{"formula": "CaMnBr4Cl2", "sg": "C2", "xc": "rVV10", "Voigt–Reuss–Hill shear modulus [GPa]": 6.08, "VRH Young's modulus [GPa]": 16.36, "highest Γ-point phonon frequency of the simulation cell [1/cm]": 320.1, "largest atomic spin magnetic moment [μ_B]": 2.888, "CaMnCl6–CaMnBr6 mixing energy (C2 endmembers as reference) [meV per atom]": -8.530, "Poisson's ratio νH in the Hill approximation": 0.345}
{"formula": "La2Rh2Sb", "sg": "Immm, No. 71", "xc": "r2SCAN meta-GGA", "a [Å]": 4.605, "b lattice parameter [Å]": 5.920, "c-axis length [Å]": 8.547, "calculated density [g/cm^3]": 8.630, "average nearest-neighbor distance [Å]": 2.849}
{"formula": "Mg3Zn2Se5", "sg": "I-4m2", "xc": "vdW-DF-cx", "calculated band gap [eV]": 1.88}
{"formula": "IrPt4", "sg": "I4/m, No. 87", "case": "uniaxial [110] strain of +2%", "xc": "HSE06 hybrid DFT", "cell volume per atom [Å³/atom]": 14.9}
{"formula": "SnGe3", "sg": "P-4m2, No. 115", "xc": "r2SCAN meta-GGA", "remark": "metallic, and in good metals electrons carry most of the heat; the lattice part leaves out scattering by electrons, so may be too high", "lowest q = 0 optical phonon frequency ν_opt (minus sign if imaginary) [1/cm]": 66.70, "κl,avg (300 K) [W/m·K]": 30.46, "lattice thermal conductivity κ⊥ (normal to c) at 300 K [W/m·K]": 31.05, "c-axis component of the lattice thermal conductivity tensor at 300 K [W/m·K]": 29.28, "Tr(κL)/3 at 300 K with zero isotopic mass variance [W/m·K]": 33.42}
{"formula": "Ba3PdAs4", "sg": "Immm, No. 71", "xc": "r2SCAN meta-GGA", "remark": "without LO-TO splitting", "highest optical phonon frequency at Γ [1/cm]": 219}
{"formula": "ZrNb2ReS8", "sg": "P3m1, No. 156", "case": "biaxially strained by +1.6% in the (0001) plane", "xc": "r²SCAN+SOC", "remark": "doubtful: the cells may be in different spin or electronic states, so their differences needn't come from the stated change", "magnetic moment [μB/atom]": 0.12}
{"formula": "Hg2Zn3S4Se", "sg": "R3m, No. 160", "xc": "r2SCAN meta-GGA", "calculated Eg^dir [eV]": 0.704}
{"formula": "Cu3Ir4Ga2", "sg": "P-3m1, No. 164", "xc": "MACE-MPA-0 (machine-learned potential)", "B0 [GPa]": 220}
{"formula": "MnP-type PdSi", "expt.": "volume 14.65 Å³/atom (diffraction)", "xc": "DFT-LDA", "cell volume per atom [Å³/atom]": 14.3}
{"formula": "Ba4CaTe5", "sg": "R-3m", "xc": "r2SCAN meta-GGA", "cell volume per atom [Å³/atom]": 41.6}
{"formula": "SiSb2Se4", "sg": "R-3m, No. 166", "xc": "r²SCAN+rVV10", "cell volume per atom [Å³/atom]": 25.1}